Simulation summary

Crystal; Space group; System; Functional; Volume [Å³/atom]; observed
BiNaTe₂; Fdd2; -; MACE-MPA-0 (machine-learned potential); 34.3; -
Cs2SnI6; Fm-3m; -2% uniaxial strain along [001]; PBEsol; 42.7; unstrained Cs2SnI6 (Fm-3m): volume 43.67 Å³/atom (293 K, diffraction)